NiO (R-3m) | DFT (LDA) | atomic volume 8 A^3/atom; vs lab value: NiO (Fm-3m): volume 9.08 Å³/atom (diffraction)
CdTiP2 (R3m) | DFT-PBEsol | atomic volume 23 A^3/atom
WTiGe2 (Pmm2), -0.75% uniaxial strain along [001] | PET-MAD-S 1.6 (machine-learned potential) | atomic volume 16 A^3/atom
ZnMnNiO4 (Imma) | DFT-PBE | atomic volume 10 A^3/atom
Ag₃Au₂Ga₂In₅ (#8) | DFT-PBEsol | atomic volume 20 A^3/atom
HfMo₃N₆W₂ (#164), +1.5% biaxial strain in the (11-20) plane | DFT-PBEsol | atomic volume 10 A^3/atom
Cu₄Ni₃ (#139), at 12 GPa | DFT-PBEsol | atomic volume 10 A^3/atom
AlS₄Ta (#65), +2% uniaxial strain along [100] | DFT-PBEsol | atomic volume 20 A^3/atom
C₂HfSi (#186), P3m1 order with 50% unlike pairs | MACE-MPA-0 (machine-learned potential) | atomic volume 13 A^3/atom
WVN2 (P-3m1) | DFT-PBEsol | atomic volume 9 A^3/atom
Li₂O₆TaV (#146) | SevenNet-0 (machine-learned potential) | atomic volume 10 A^3/atom
ordered Cd₀.₇₅Zn₀.₂₅Se (#8) | DFT-PBEsol | atomic volume 27 A^3/atom
ordered TiSSe₀.₅Te₀.₅ (#156) | rev-vdW-DF2 | atomic volume 22 A^3/atom
MoS₈VW₂ (#25), -0.75% biaxial strain in the (010) plane | GFN1-xTB (tight binding) | atomic volume 16 A^3/atom
O₈Pb₃Si (#12) | SevenNet-0 (machine-learned potential) | atomic volume 13 A^3/atom
Lu₄O₁₂Ti₃ (#148), -2% biaxial strain in the (0001) plane | DFT-r2SCAN | atomic volume 11 A^3/atom